Computed values

At the PBE level, the (001) face of orthorhombic titanium dioxide (space group Pnma, #62) (9.1 Å slab) shows a mean NN distance of 1.861 Å, a vertical distance between the film's topmost and bottommost nuclei of 7.776 Å and a minimum distance between any two atoms of 1.808 Å.
According to LDA, monoclinic Cs₃KSe₆ (space group Cm, #8) has an enthalpy of mixing ΔH_mix from the Cmc21 end members Cs₂Se₃ and K₂Se₃ of 14.87 meV atom⁻¹ and a hole effective mass mh* harmonically averaged over directions of 1.916 m_0.
At the PBEsol level, the (100) face of tetragonal InGa₂P₂Sb (space group I4̄m2, #119) (8.2 Å slab) shows a CBM depth below vacuum of 4.09 eV.
According to r2SCAN, monoclinic Ba₂HfZrS₆ (space group P2₁/c, #14) has an enthalpy of mixing ΔH_mix from the Pnma end members BaZrS₃ and BaHfS₃ of -0.443 meV atom⁻¹.
According to PBEsol, SnGe3S6Se2 (space group P1) has a me* of 0.37 m_0.
At the HSE06@PBE level, the point defect Ca_{Ba} in inverse perovskite lithium barium fluoride (site fraction 1/8) shows a theoretical width of the largest electronic gap close to EF of 9.044 eV and a theoretical energy separation between the highest filled and lowest empty states of 9.044 eV. In the lab, undoped LiBaF3 (Pm-3m) shows a band gap of 9.8 eV.
At the PW91 level, the (101̄0) face of hcp aluminum (12.3 Å slab) (remark: doubtful: it includes the strain energy of another functional's geometry) shows a surface energy of 0.75 J/m^2. Experiment gives Al (Fm-3m) a mean surface energy of 0.98 J/m².
At the PBEsol level, the point defect Ti_{Cr} in rhombohedral perovskite lanthanum chromite (site fraction 1/8) shows a lattice parameter along the a axis of 5.495 Å, a unit-cell edge length c of 13.14 Å, an average bond length at the dopant site (6 nearest neighbors) of 1.969 Å and a relative change in mean atomic volume of 0.770 %.
At the PBEsol level, the point defect Ga_{As}× in CuAu-ordered Ga₂PAs (space group P4̄m2, #115) (32 atoms/cell) (remark: doubtful: the moment doesn't fit the electron count, so bands are partly filled on this k-mesh) shows a total spin magnetic moment of the cell of 0.885 Bohr magnetons and a maximum local spin moment of 0.132 Bohr magnetons.
According to PBE, a (112̄0)-oriented film of TaNbSi (thickness ≈ 8 Å, Ge substituted for the outermost Si) has a mean NN distance of 2.514 Å, a thickness between the outermost atoms of 7.626 Å and a shortest interatomic distance between a substituted site and the remainder of the film of 2.634 Å.
At the PET-OMat-S (machine-learned potential) level, the (100) face of D022 titanium trialuminide (5.7 Å slab) shows a surface energy of 1.70 J/m^2.
At the PBE level, a (110)-oriented film of CoFe (film thickness ~10 Å) shows a theoretical energy gap of 0.00 eV.
According to r2SCAN, the point defect Se_{I} in tetragonal Th₂SbO₂I (space group P4mm, #99) (site fraction 1/4) has a theoretical energy separation between the highest filled and lowest empty states of 0.000 eV.
According to PBEsol, Sn substituting for Al (site 1 of 2) in In4Al2As5Sb (space group P1) (1 in 4) has a theoretical energy separation between the highest filled and lowest empty states of 0.000 eV.
According to PET-MAD-S 1.6 (machine-learned potential), the point defect Nᵢ× in hexagonal ZrTiInC (space group P6̄m2, #187) (pure-element reservoirs, 32-atom supercell) has a formation energy E_f of -0.57 eV.
According to revPBE, hexagonal potassium peroxide (space group P6̄2m, #189) has a theoretical width of the largest electronic gap close to EF of 2.275 eV and a theoretical energy separation between the highest filled and lowest empty states of 2.275 eV.
According to r2SCAN, the point defect Ga_{Si} (next to 2 Nb, 5 Si and 3 W) in monoclinic NbWSi₄ (space group C2/m, #12) (8.33% Ga-doped) has a N(E) within ~0.4 eV of EF of 0.277 states/eV per atom.
At the PBE level, the point defect In_{Pb} in matlockite (PbFCl) (space group P4/nmm, #129) (25% In-doped, under -1.5% (001) epitaxial strain) shows a lattice parameter along the a axis of 4.081 Å, a unit-cell edge length c of 7.519 Å, an average bond length at the dopant site (4 nearest neighbors) of 2.404 Å and a relative change in mean atomic volume of -0.515 %.
At the LDA level, the point defect Mo_{As}× in orthorhombic MoGaAs (space group Fmm2, #42) (+0.8% biaxial (110) strain, 27-atom supercell, elemental reference states) (remark: doubtful: it includes the strain energy of another functional's geometry) shows a formation energy E_f of 2.41 eV.
According to SevenNet-0 (machine-learned potential), orthorhombic Ta₃VO₈ (space group C222, #21) (remark: doubtful: it relaxed to a cell whose proportions differ from the given one's by over 8%) has a Debye temperature derived from elastic moduli of 272.6 K.
According to PET-OMAD-S (machine-learned potential), the (001) surface of CdAl5 (space group P2/m) (7.2 Å film) has a surface energy of 0.93 J/m^2.
According to PBE+U, cuprite cuprous oxide has a polycrystalline longitudinal elastic wave velocity vl of 4.217 km/s, a transverse acoustic velocity vT in polycrystalline form of 0.695 km/s and a Debye temperature derived from elastic moduli of 99.07 K. Experimentally, it has a longitudinal speed of sound of 4.5 km/s (single crystal) and a Debye temperature of 181 K (from elastic constants).
At the HSEsol level, the (110) face of tetragonal tin disulfide (space group I4̄2d, #122) (9.5 Å slab) shows a theoretical energy gap of 2.33 eV. In experiments on SnS2 (P-3m1), the band gap is 2.1 eV (n-type).
At the rev-vdW-DF2 level, trigonal Ca₂Mg₂CdCuS₆ (space group P31m, #157) (remark: doubtful) shows a N(E) within ~0.4 eV of EF of 0.334 states/eV per atom.
At the MACE-MPA-0 (machine-learned potential) level, the point defect V_{As}× in tetragonal Ga₂AsBi (space group P4̄m2, #115) (pure-element reservoirs, 32-atom supercell) shows a formation energy E_f of 1.69 eV.
According to PBE, a (110)-oriented film of GaCo (thickness ≈ 12 Å, Ti substituted for the outermost Ga) has a N(E) within ~0.2 eV of EF of 0.831 states/eV per atom.
According to PBEsol, the point defect V_{Se}× in a sheet of Al₂SeS (36 atoms/cell) has a thickness between the outermost atoms of 5.123 Å, a mean outward NN displacement Δr around the defect of -0.282 Å and a max. displacement of host atoms of 0.349 Å.
According to r2SCAN+D3(BJ), monoclinic ZrTi₄N₅ (space group C2/m, #12) has a N(E) within ~0.4 eV of EF of 0.405 states/eV per atom.
At the PBE+D3(BJ) level, a sheet of hexagonal GaTe (space group P63/mmc) (4 layers) shows a valence band maximum below the vacuum level of 4.61 eV. Experiment gives GaTe (C2/m) an ionisation energy of 4.95 eV.
At the PET-MAD-S 1.6 (machine-learned potential) level, the (001) face of pyrite-type palladium diselenide (12.5 Å slab) shows a surface energy of 0.27 J/m^2.
At the PBEsol level, the (010) surface of InAl2As2Sb (space group Imm2) (4.2 Å film) shows a theoretical lowest direct bandgap of 0.973 eV.
At the PBE level, the (100) surface of Ni2GaSb (space group Pmn21) (7.3 Å film) (remark: doubtful: it includes the strain energy of another functional's geometry) shows a surface energy of 1.08 J/m^2.